When cesium selenocyanate [#129] is calculated with a fit to the RPA's screening (on r²SCAN's bands), the range-separation parameter μ is 1.19 Å⁻¹.

When PbLiSb [#216] is calculated with r2SCAN, the mean atomic volume is 25.8 Å³ per atom.

When GaGeP [Pmn21] is calculated with r2SCAN, the E_form is -0.33 eV atom⁻¹.

We ran r2SCAN on TbK₃Cl₆ [#146] and found that its hydrostatic piezoelectric charge coefficient is 6.2 pC/N, its algebraically smallest principal piezoelectric strain constant under a polar-axis field is -4.1 pC/N, its highest piezoelectric charge constant in shear is 14.4 pC/N and its max. thickness-shear k² is 2.1 %.

When Sr3SnS4 [Pm-3m] is calculated with r²SCAN+rVV10, the E_form is -1.98 eV atom⁻¹.

When Au₂Se [#129] is calculated with r²SCAN+rVV10, the net spin moment is 0.00 μ_B/atom.

When YCd3 [Pm-3m] (wavelength: 633, thickness: 10) is calculated with PBE, from the optical spectrum, the Drude plasma energy ħω_p is 5.89 eV.

We ran r2SCAN on CdZnGe2O6 [P21/c] and found that its net spin moment is 0.00 μ_B/atom.

When CsTl4Bi3 [R-3m] is calculated with r2SCAN, the net spin moment is 0.00 μ_B/atom.

We ran r²SCAN+rVV10 on GaCsSe₃ [#14] and found that its mean atomic volume is 31.7 Å³ per atom. As measured, it has a volume of 32.34 Å³/atom (diffraction).

When half-Heusler BiNiMg [#216] is calculated with r2SCAN, the r2SCAN electron-phonon resistivity at 300 K in the lowest-resistivity direction is 10.03 micro-ohm cm.

We ran r2SCAN on InRhY₂ [#123] and found that its E_form is -0.74 eV atom⁻¹.